First-principles data

- NiCuMg (P3m1, trigonal): PBEsol formation energy 0.1 eV atom⁻¹
- Ba2PbSnO6 (P4/mmm, tetragonal): MACE-MPA-0 (machine-learned potential) formation energy -2.1 eV atom⁻¹
- Ga4TeSe2S (P3m1): PBE+D3(BJ) formation energy -0.5 eV atom⁻¹
- Ru2CoNi2Si10 (R3m): SCAN (remark: doubtful: it includes the strain energy of another functional's geometry) formation energy -0.4 eV atom⁻¹
- Ga3In2PAs4 (R3m, rhombohedral): PBE+D3(BJ) (remark: doubtful: the cell isn't fully relaxed) formation energy -0.2 eV atom⁻¹
- BaAl2TiO6 (P4/mmm, tetragonal): PBEsol formation energy -2.6 eV atom⁻¹
- TiWAl6 (Cmmm, orthorhombic): PET-MAD-S 1.6 (machine-learned potential) formation energy -0.3 eV atom⁻¹
- InAlO3 (R3): PBEsol formation energy -2.3 eV atom⁻¹
- ordered Ge2.5Si0.5N4 (F-43m, cubic): SevenNet-0 (machine-learned potential) formation energy -0.1 eV atom⁻¹
- Mg3P2 (P-3m1): PET-OMat-S (machine-learned potential) formation energy -0.6 eV atom⁻¹ [measured: Mg3P2 (cubic, Ia-3): formation enthalpy = -466 kJ/mol]
- LaSi2NbO8 (I-4m2, tetragonal): r²SCAN (remark: doubtful: it includes the strain energy of another functional's geometry) formation energy -3.0 eV atom⁻¹
- TbCo4P2 (P42/mnm, tetragonal): PBE formation energy -0.8 eV atom⁻¹
- zinc-blende CdS (F-43m): SevenNet-0 (machine-learned potential) (remark: doubtful: it includes the strain energy of another functional's geometry) formation energy -0.6 eV atom⁻¹ [measured: formation enthalpy = -147.6 kJ/mol, or -0.7651 eV/atom (powder, 298 K, oxide melt drop solution calorimetry)]
- PbGe3 (P3m1, trigonal): LDA formation energy 0.2 eV atom⁻¹
- CoAg (R-3m, rhombohedral): optB88-vdW (remark: doubtful: it includes the strain energy of another functional's geometry) formation energy 0.5 eV atom⁻¹
- Ca6AuMg (C2/m): PBE formation energy -0.2 eV atom⁻¹
- Nb2Mo2SSe7 (P3m1, trigonal): PBE+D3(BJ) formation energy -0.8 eV atom⁻¹
- VTi3Si8 (Amm2, orthorhombic): PET-MAD-S 1.6 (machine-learned potential) formation energy -0.5 eV atom⁻¹
- EuOs2C2 (Fddd): PBE+U formation energy 0.1 eV atom⁻¹
- GeNbO4 (R-3m, rhombohedral): PBEsol (remark: doubtful: it includes the strain energy of another functional's geometry) formation energy -1.9 eV atom⁻¹
- PdCu7 (Pmm2, orthorhombic): PBE formation energy 0.0 eV atom⁻¹
- ordered Mg0.8Zn0.2O (I4/mmm, tetragonal): LDA formation energy -2.6 eV atom⁻¹
- InGaSeTe (Fmmm): r²SCAN (remark: doubtful: it includes the strain energy of another functional's geometry) formation energy -0.4 eV atom⁻¹
- YScGa4N6 (Cm, monoclinic): PET-OMAD-S (machine-learned potential) formation energy -0.9 eV atom⁻¹